DFT results

1. ZrCu4S4 (space group I-42m), -1.6% (110) biaxial strain: hybrid DFT (HSE06) calculated lowest direct bandgap 2.866 eV
2. NbOCl2Br (space group C2/m): HSE06+D3(BJ) calculated band gap 3.21 eV
3. Cu2IrZn (space group P4/mmm): PET-OMAD-S (machine-learned potential) mean atomic volume 12.4 Å3/atom
4. SnCaBeSiP4 (space group I-4): DFT (PBEsol) (remark: doubtful) average high-frequency dielectric constant 10.82, n_∞ (orientational average) 3.289
5. K3FrBr4 (space group Cmmm): hybrid DFT (HSE06) mean atomic volume 41.1 Å3/atom
6. Zn2CuMgSe4 (space group I-42m): AM05 electronic density of states near the Fermi level (within about 0.4 eV) 0.560 states/eV per atom
7. Sr4TeSe3 (space group Pmmm): MACE-MPA-0 (machine-learned potential) lowest Γ-point phonon frequency excluding acoustic modes (imaginary reported as negative) 59.24 cm-1
8. IrNbMo2 (space group P42/mmc): SevenNet-l3i5 (machine-learned potential) Voigt–Reuss–Hill shear modulus 77.59 GPa, isotropic Young's modulus in the Voigt–Reuss–Hill (VRH) scheme 212.0 GPa, elastic modulus C11 416.4 GPa, elastic modulus C12 240.2 GPa, elastic modulus C13 173.1 GPa, elastic modulus C33 383.8 GPa
9. ZnPt2YSr (space group F222): r²SCAN+SOC mean atomic volume 22.9 Å3/atom
10. SnRbP (space group P3m1): DFT (r2SCAN) E_f -0.41 eV per atom
11. AlB2N2P (space group I-4m2), uniaxial strain ∥ [110]: -1.5%: DFT (PBEsol) calculated lowest direct bandgap 1.040 eV
12. zircon-type LuPO4 (space group I41/amd): vdW-DF mean atomic volume 12.1 Å3/atom [measured: volume 11.44 Å³/atom (298 K, diffraction)]